DFT results

Sc2C3N6 [R32] was studied in r²SCAN (remark: doubtful), where its electron band mass equals 0.97 m_0.
Within HISS, the (110) surface of ScTa4Fe5 [P4/mmm] (8.6 Å film) is found to have a density of states within about 0.2 eV of the Fermi energy of 0.371 states/eV per atom, a near-EF spin polarization of 32.03 % and a largest atomic spin magnetic moment of 2.575 μ_B.
Pt substituting for Pd in SrPd2GeP [I4mm] (1 in 10) was studied in rev-vdW-DF2, where its density of states within about 0.4 eV of the Fermi energy equals 0.496 states/eV per atom.
WC-type VN was studied in HSE06, where its mean atomic volume equals 8.3 Å³ per atom. Experimentally, VN (Fm-3m) has a volume of 8.79 Å³/atom (diffraction).
Within MACE-MPA-0 (machine-learned potential), the (010) surface plane of AuTlI6 [C2/m] (11.2 Å film) is found to have an E_surf of 0.06 J/m².
Within vdW-DF-C09, La2C2N4O [C2/c] is found to have a theoretical largest spacing between adjacent energy levels near the Fermi level of 3.268 eV and a theoretical occupied-unoccupied gap of 3.268 eV.
Br substituting for Se in BeAg2GeSe4 [I-4] (1 in 16) was studied in r²SCAN, where its ΔE_sub equals 0.38 eV.
Within r²SCAN, the (100) surface plane of Ru2CeP2 [I4/mmm] (6.0 Å film) is found to have an average nearest-neighbor distance of 2.424 Å, a z_max − z_min of the slab's atomic positions of 4.475 Å and a separation of the closest pair of atoms of 2.233 Å.